{"compound": "AgInSe2", "space_group": "R3m, rhombohedral", "method": "r2SCAN", "remark": "without LO-TO splitting", "highest optical phonon frequency at Γ [1/cm]": 224, "experiment": "AgInSe2 (I-42d): highest zone-centre phonon 219 cm⁻¹ (single crystal, polarised far-infrared reflectivity at room temperature)"}
{"compound": "Ag2ScF5", "space_group": "Immm, orthorhombic", "system": "in the unit cell of Ag2AlF5", "method": "PBEsol", "remark": "without LO-TO splitting", "highest optical phonon frequency at Γ [1/cm]": 831}